First-principles data

| Compound | Symmetry | Case | Method | K0 [GPa] | observed |
|---|---|---|---|---|---|
| marcasite-type iron diselenide | - | - | PET-OMAD-S (machine-learned potential) | 127 | bulk modulus 114.1 GPa (marcasite type (ferroselite), single crystal, 298 K, third-order Birch-Murnaghan fit, pressure derivative fixed at 4.6, X-ray diffraction under pressure) |
| ZrSiN2O | Cc | - | MACE-MPA-0 (machine-learned potential) | 121 | - |
| Hf3Nb3Al6C10 | P-3m1 | - | SevenNet-l3i5 (machine-learned potential) | 205 | - |
| TiWAl4 | Amm2 | - | MACE-MPA-0 (machine-learned potential) | 147 | - |
| TiMoN2 | P3m1 | - | PET-OMat-S (machine-learned potential) | 296 | - |
| Sc2YInO6 | Cm | - | SevenNet-0 (machine-learned potential) | 128 | - |
| LiAu2 | P-3m1 | - | optB88-vdW | 95 | - |
| ST12 carbon | - | - | GGA-PBEsol | 418 | C (diamond): bulk modulus 443 GPa (isothermal) |
| hcp gold | P63/mmc | - | BLYP | 116 | Au (Fm-3m): bulk modulus 167 GPa |
| Hg5Zn3SSe7 | R3m | - | PET-OMat-S (machine-learned potential) | 47 | - |
| In4SbAs2P | P-42m | - | PET-OMAD-S+D3(BJ) (machine-learned potential) | 57 | - |
| GaCN2 | P63/mmc | - | PET-OMAD-S (machine-learned potential) | 73 | - |
| niobium pentafluoride | I4/m | - | PBE+D3(BJ) | 20 | - |
| TiNbMo2 | C2/m | - | GGA-PBE | 194 | - |
| SnGe2C | P-6m2 | - | PW91 | 74 | - |
| ordered InSe0.75S0.25 | P3m1 | - | PET-MAD-S 1.6+D3(BJ) (machine-learned potential) | 30 | - |
| cesium tin(IV) iodide | Fm-3m | - | GGA-PBE | 9 | - |
| Ti4InAlC2 | P-6m2 | - | MACE-MPA-0 (machine-learned potential) | 140 | - |
| tungsten trioxide | Pm-3m | - | PET-OMAD-S (machine-learned potential) | 234 | WO3 (P21/c): bulk modulus 27 GPa |
| C15 ZrZn2 | Fd-3m | - | r²SCAN+SOC | 114 | - |
| MgTaO3 | Pm-3m | - | MACE-MPA-0 (machine-learned potential) | 206 | - |
| lithium nitrate | R-3c | - | DFT-LDA | 57 | bulk modulus 40 GPa |
| WN | P63mc | - | GGA-PBEsol | 322 | WN (P-6m2): bulk modulus 383 GPa |
| tungsten | Im-3m | - | EAM (force field) | 308 | bulk modulus 308 GPa (bcc, earlier compression experiment) |
| TiPtAl2 | Fm-3m | on the lattice of TiNiAl2 | PET-OMat-S (machine-learned potential) | 186 | - |
| TiNbGe2Si2 | F222 | - | PET-OMAD-S (machine-learned potential) | 142 | - |
| rhombohedral lithium niobate | R3c | - | SevenNet-0+D3(BJ) (machine-learned potential) | 104 | bulk modulus 112 GPa |
| C11b niobium disilicide | - | - | MACE-MPA-0 (machine-learned potential) | 167 | NbSi2 (P6222): bulk modulus 191.5 GPa (single crystal, resonant ultrasound spectroscopy) |
| K2PdC2 | P-3m1 | - | PET-OMat-S+D3(BJ) (machine-learned potential) | 37 | - |
| B1 yttrium nitride | - | - | PET-OMAD-S (machine-learned potential) | 157 | - |
| RuCoSi2 | P4/mmm | - | GGA-PBE | 229 | - |
| Sc2GaN3 | I4/mmm | - | GGA-PBE | 194 | - |